Calculated properties

Q: What does revPBE+D3 give for monazite-(Nd) (neodymium phosphate)?
A: The V/N is 12.3 A^3/atom.
When it is measured, the volume is 12.14 Å³/atom (diffraction).

Task: estimate the r2SCAN meta-GGA result for barium zinc oxysulfide (Cmcm, #63).
Answer: V/N 19.7 A^3/atom
Experiment gives BaZnOS (Cmcm) a volume of 19.47 Å³/atom (240 K, diffraction).

Q: What does DFT (PBEsol) give for platinum?
A: The V/N is 15.0 A^3/atom.
In the lab, it shows a volume of 15.09 Å³/atom (diffraction).

Q: What does r2SCAN+D4 give for Cr5B3 (I4/mcm, #140)?
A: The V/N is 8.9 A^3/atom.
When it is measured, the volume is 9.91 Å³/atom (diffraction).

Q: What does r2SCAN meta-GGA give for BiCu3S3 (P212121)?
A: The V/N is 19.2 A^3/atom.
As measured, it has a volume of 19.26 Å³/atom (diffraction).

Task: estimate the HSE06 hybrid DFT result for BSb (F-43m).
Answer: V/N 17.8 A^3/atom

Q: What does HSE06+D3 give for chalcopyrite manganese germanium diarsenide?
A: The V/N is 22.9 A^3/atom.

Task: estimate the BLYP result for YAg2 (I4/mmm, #139).
Answer: V/N 23.0 A^3/atom